Computed values

formula & space group & case & functional & average volume per atom [Å³/atom] & observed \\
\hline
GeC & P3m1, No. 156 & biaxial ε$_∥$ = -4.5%, (0001) plane & GGA-PBEsol & 11.0 & - \\
YAl$_2$B$_3$N$_6$ & P$\bar{6}$m2, No. 187 & - & r²SCAN+D3(BJ) & 11.5 & - \\
CdSnO$_2$ (cadmium tin oxide) & Imma, No. 74 & - & MACE-MPA-0+D3(BJ) (machine-learned potential) & 17.1 & - \\
Ga2AlN3 & P3m1 & +1% biaxial strain in the (0001) plane & PET-MAD-S 1.6 (machine-learned potential) & 11.2 & - \\
GeSi3 & P3m1 & at 1.5 GPa & GFN1-xTB (tight binding) & 22.1 & - \\
ScAu$_2$ intermetallic & I4/mmm, No. 139 & - & SevenNet-l3i5 (machine-learned potential) & 18.8 & - \\
CdZnSeTe & P3m1 & +0.8% uniaxial strain along [11-20] & Stillinger-Weber (force field) & 27.9 & - \\
RbBi2 & Fd-3m & +2% biaxial strain in the (001) plane & revPBE & 40.9 & - \\
ScRh$_6$AsP$_3$ & P$\bar{6}$, No. 174 & - & GGA-PBE & 14.7 & - \\
Zr$_2$Si (zirconium silicide) & I4/mcm, No. 140 & biaxial ε$_∥$ = +4.5%, (001) plane & PET-MAD-S 1.6 (machine-learned potential) & 20.8 & unstrained Zr2Si (I4/mcm): volume 19.29 Å³/atom (diffraction) \\
tetragonal perovskite BaTiO$_3$ & - & biaxial ε$_∥$ = -0.8%, (110) plane & GGA-PBE & 13.2 & unstrained BaTiO3 (P4mm): volume 12.86 Å³/atom (diffraction) \\
Na$_2$ScBiSb (sodium scandium bismuth antimonide) & P4/nmm, No. 129 & at a pressure of 1.5 GPa & GGA-PBEsol & 28.5 & - \\